DFT results

1. SnNaAs [P6_3mc]: r²SCAN ΔHf -0.40 eV/atom
2. CaTeO4 [Pbcn]: HSE06 computed band gap 4.36 eV
3. MnCaN2 [R-3m]: r²SCAN largest local moment 2.76 μ_B, magnetization 0.00 T, energy change from FM to the most stable non-FM ordering -4.8 meV per magnetic atom
4. SnCuEu [P6_3/mmc]: r2SCAN+rVV10 cell volume per atom 24.1 Å3/atom
5. Nb2BaO6 [Pmma]: HSE06 computed band gap 3.27 eV [expt.: Nb2BaO6 (C2221): band gap 3.77 eV (powder, diffuse reflectance)]
6. monoclinic VLiO3: r2SCAN+U net magnetization 0.00 μB/atom
7. VZn [P4/mmm]: r²SCAN density 6.71 g/cm^3, energy relative to competing phases 100 meV atom⁻¹, E_coh 3.06 eV/atom, total density of states (TDOS) at EF 0.44 per eV per atom
8. CdKP [Pnma]: HSEsol cell volume per atom 23.1 Å3/atom